First-principles data

| Compound | Symmetry | System | Functional | Remark | Result | experiment |
|---|---|---|---|---|---|---|
| Sc<sub>3</sub>GaN<sub>4</sub> | R-3m | - | r²SCAN | - | computed E<sub>g</sub>^dir 1.95 eV | - |
| Nb2HgZn2Al2Si2 | I4/mmm | - | r²SCAN | - | atomic volume 16.3 Å³ per atom | - |
| ZrAu<sub>2</sub>AsP | P3m1 | - | r2SCAN+rVV10 | - | atomic volume 19.1 Å³ per atom | - |
| Cu<sub>2</sub>PdGeO<sub>5</sub> | P-1 | - | r2SCAN+U | - | density 6.71 g/cm3; formation energy with respect to competing phases 20 meV atom⁻¹ | - |
| silver tellurite (Ag<sub>2</sub>TeO<sub>3</sub>) | P2<sub>1</sub>/c | - | G0W0 with the Bethe-Salpeter equation (from r2SCAN) | estimated for the indirect exciton, with the direct one at 3.17 eV | computed optical bandgap at the G0W0/BSE level 2.98 eV | - |
| La<sub>2</sub>AlWN<sub>5</sub> | P-1 | - | r²SCAN | - | total magnetic moment per atom 0.00 Bohr magnetons per atom | - |
| K<sub>4</sub>GeO<sub>3</sub>(NH<sub>2</sub>)<sub>2</sub> | P2<sub>1</sub>/c | - | r²SCAN | - | bulk elastic modulus 27 GPa | - |
| Ni2SnRuO6 | R3, no. 146 | - | r2SCAN+U+rVV10 | the magnetic order is undecided | maximum atomic magnetic moment μ<sub>max</sub> 1.67 Bohr magnetons; magnetic polarization J 0.00 T | - |
| TiCu<sub>3</sub>Si<sub>3</sub> | P4/nmm | - | r²SCAN | - | total magnetic moment per atom 0.00 Bohr magnetons per atom | - |
| Mg2Zn2NiO5 | R-3m | - | r2SCAN+U | - | G 96 GPa; modulus of elasticity in tension 246 GPa | - |
| InB | P2/m | - | r²SCAN | - | atomic volume 17.2 Å³ per atom | - |
| CoAu<sub>2</sub>Te<sub>5</sub> | C2/m | - | r2SCAN+rVV10 | - | density 8.63 g/cm3; formation energy with respect to competing phases 20 meV atom⁻¹; cohesive energy per atom 3.24 eV per atom; total DOS at the Fermi energy 0.23 per eV per atom | - |
| Mn<sub>2</sub>NiGa | I4/mmm | - | r²SCAN | - | density 7.60 g/cm3; formation energy with respect to competing phases 54 meV atom⁻¹; cohesive energy per atom 3.72 eV per atom; total DOS at the Fermi energy 0.64 per eV per atom | - |
| FeSc<sub>4</sub>SbO<sub>10</sub> | Pm | - | r2SCAN+U | - | density 4.70 g/cm3; formation energy with respect to competing phases 78 meV atom⁻¹ | - |
| Ir<sub>6</sub>Ge | C2/m | - | r²SCAN | - | formation energy from the elements -0.07 eV per atom | - |
| LiMgH<sub>3</sub> | R-3 | - | r²SCAN | - | formation energy from the elements -0.33 eV per atom | - |
| Pb2TiO6 | Pca21 | no spin | r2SCAN+rVV10 | - | atomic volume 12.2 Å³ per atom | - |
| BiRuO<sub>3</sub>(OH)<sub>2</sub> | Cc | - | r²SCAN | - | total magnetic moment per atom 0.00 Bohr magnetons per atom | - |
| MnTa9Nb2S6 | Pma2 | - | r2SCAN+rVV10 | - | atomic volume 17.1 Å³ per atom | - |
| V<sub>2</sub>Fe<sub>2</sub>C<sub>3</sub> | C2/m | - | r²SCAN | - | computed band-gap energy 0.00 eV | - |
| Cu2O(SeO4) | C2/m | - | r2SCAN+rVV10 | - | total magnetic moment per atom 0.00 Bohr magnetons per atom | - |
| Bi<sub>2</sub>WTe<sub>5</sub> | R-3m | - | r2SCAN+rVV10 | - | atomic volume 31.9 Å³ per atom | - |
| ferrous orthosilicate (Fe<sub>2</sub>SiO<sub>4</sub>) | R3m | - | r²SCAN | - | G 79 GPa; modulus of elasticity in tension 209 GPa | Fe2SiO4 (Pnma): Young's modulus 141 GPa (296 K, from the bulk modulus and Poisson's ratio measured by Chung); Fe2SiO4 (fayalite (olivine), Pnma): shear modulus 50.7 GPa (single crystal, 298 K, isotropic average from recommended single-crystal moduli) |
| Heusler Co<sub>2</sub>HfAl | - | double counting: fixed, bands: r2scan, kelvin: 600 | r2SCAN+DMFT at 600 K with a fixed double counting, paramagnetic | - | DMFT gap in the paramagnetic phase 0.0 eV; largest long-lived local moment along one axis in paramagnetic DMFT 0.35 Bohr magnetons | - |